formula, symmetry, system, measured, method, result
Mg3Sn5, Pmmm, -, -, DFT (r2SCAN), E_form 0.01 eV per atom
Cs2TeCl4Br2, I4/mmm, -, -, WC, calculated E_gap 2.41 eV
MnZnCd2In3, C2/m, -, -, MACE-MPA-0 (machine-learned potential), mean atomic volume 23.1 Å³/atom
SrZnOTe, P63mc, -, -, evGW0@PBEsol, calculated E_g^dir 3.241 eV
Ti3Si2O, C2/m, -, -, DFT (PBEsol), calculated E_gap 0.00 eV
Zr2PtNiSi2, R3m, -, -, DFT (r2SCAN), electron effective mass 1.48 mₑ
CaClI, C2/m, -, -, rev-vdW-DF2, mean atomic volume 34.2 Å³/atom
Rh3PtCu4, P2/m, -, -, PET-OMat-S (machine-learned potential), mean atomic volume 13.3 Å³/atom
Zr2CoPdSi2, C2/m, -, -, DFT (PBEsol), bulk modulus B_0 182 GPa
TiNbPtSi3, Amm2, -, -, DFT (PBEsol), electronic density of states near the Fermi level (within about 0.2 eV) 0.484 states/eV per atom
CrPS4, -, 2D form, -, hybrid DFT (HSE06), calculated E_gap 2.15 eV
AlSb, Cmcm, -, -, hybrid DFT (HSE06), electronic density of states near the Fermi level (within about 0.2 eV) 0.326 states/eV per atom; average Fermi velocity 8.354 10⁵ m/s
NaBiS2, R-3m, -, "NaBiS2 (alloy, Fm-3m): band gap = 1.4 eV (nanostructure, optical absorption)", DFT (PBEsol), calculated E_g^dir 1.544 eV
Ga2AlN2P, Imm2, "+1% biaxial strain in the (010) plane, other dimensions held", -, DFT (r2SCAN), strong-absorption onset (α = 10 μm⁻¹) 3.285 eV; reflectivity R(λ = 589 nm) 23.35 %; index of refraction n for 589 nm light 2.868; imaginary refractive index (589 nm) 0.082; index of refraction n for 193 nm light 2.657; imaginary refractive index (193 nm) 1.903
In6AlSb7, R3, -, -, evGW@r2SCAN, calculated E_g^dir 0.372 eV
Ni5SnSb, P4/mmm, -, -, DFT (PBEsol), mean atomic volume 13.7 Å³/atom